Simulation summary

formula	symmetry	system	observed	functional	result
HfZrZn6	I4mm	-	-	PBEsol	D_calc 8.706 g/cc; mean nearest-neighbour distance 2.724 Å; lattice constant a 4.116 Å; unit-cell parameter c 14.91 Å; Zn-site bond length averaged over the 12 nearest neighbours 2.822 Å
Zn2SSe	P3m1	P3m1 order with 25% unlike pairs	-	PBEsol	D_calc 4.826 g/cc; mean nearest-neighbour distance 2.360 Å; lattice constant a 3.885 Å; unit-cell parameter c 25.46 Å
Cs2 I9 Li1 Pb3	#164	-	-	PBE	D_calc 4.348 g/cc; mean nearest-neighbour distance 3.395 Å; lattice constant a 9.020 Å; unit-cell parameter c 11.04 Å; Li-site bond length averaged over the 12 nearest neighbours 4.429 Å
hcp zinc metal	-	-	density = 7130 kg/m³ (293 K), a = 2.665, c = 4.947 Å (293 K)	PBE+D3(BJ)	D_calc 7.618 g/cc; lattice constant a 2.629 Å; Zn-site bond length averaged over the 12 nearest neighbours 2.726 Å
Ag1 As1 Bi1 I1	#26	-	-	PBEsol	D_calc 7.364 g/cc; mean nearest-neighbour distance 2.672 Å; lattice constant a 3.668 Å; unit-cell parameter b 5.310 Å; unit-cell parameter c 12.01 Å; average first-shell bond length around the Bi site 2.664 Å
Co3RhAl4	Im-3m	-	-	PBE	D_calc 6.624 g/cc; mean nearest-neighbour distance 2.508 Å; lattice constant a 5.792 Å; Co-site bond length averaged over the 8 nearest neighbours 2.508 Å
C15 SrAl₂	-	-	a = 8.325 Å; SrAl2 (orthorhombic, Imma): density = 3.12 g/cm³	PBE	D_calc 3.300 g/cc; mean nearest-neighbour distance 3.100 Å; lattice constant a 8.291 Å; Al-site bond length averaged over the 6 nearest neighbours 2.931 Å
C2 In2 Ti3 Zr3	#47	-	-	PBE	D_calc 6.451 g/cc; mean nearest-neighbour distance 2.367 Å; lattice constant a 4.264 Å; unit-cell parameter b 4.574 Å; unit-cell parameter c 8.856 Å